r2SCAN predicts that MnFeNi4 intermetallic (Pmmm) has a magnetization M of 1.52 μB per atom.

PBEsol predicts that LaCoIn5 intermetallic (P4/mmm) has a phonon contribution to the basal-plane electrical resistivity at 300 K of 11.92 μΩ-cm, a phonon-limited resistivity along the c axis at 300 K of 19.97 μΩ-cm, an EPC constant λ of 0.209 and an electron mean free path (EMFP) at 300 K of 13.60 nm.

HSE06 predicts that the tantalum iridium silicide TaIrSi (F-43m) (-2.25% (001) biaxial strain, out-of-plane dimension fixed) has a theoretical energy gap of 1.12 eV.

LDA predicts that the cesium chloride CsCl3 (R-3m) has a formation energy from the elements of -1.46 eV atom⁻¹.

HSE06 predicts that paramontroseite vanadium dioxide (Pnma) (+1.2% equibiaxial strain in (010)) has a max. atomic spin moment ms of 0.892 μB, a strain energy Es of 2.602 meV atom⁻¹ and a mean biaxial stress (tension positive) of 3.280 GPa.

optB88-vdW predicts that Sr4SeSBr4 (C2/m) has a theoretical energy gap of 3.62 eV.

AM05 predicts that Cd2KCsCl4Br2 (I4/mmm) has a harmonic average of the effective mass of holes over crystal directions of 0.524 m0.

GLLB-SC predicts that the cadmium zinc selenide CdZn3Se4 (P-43m) has a theoretical smallest direct gap of 1.955 eV. Experimentally, CdZn3Se4 (alloy, F-43m) has a band gap of 2.46 eV (film, 15 K, photoluminescence).

r2SCAN gives Hf5Zn intermetallic (P-62m) a V/N of 21.0 A^3/atom.

PBEsol predicts that V2Ru3Zn intermetallic (P4/mmm) (uniaxial strain ∥ [001]: -0.8%) has a V/N of 13.1 A^3/atom.

HSE06 gives Mo6B2Ge (P312) a bulk modulus K of 198 GPa.

PBEsol predicts that ZnSc3Ru2 (P4/mmm) has a V/N of 16.6 A^3/atom.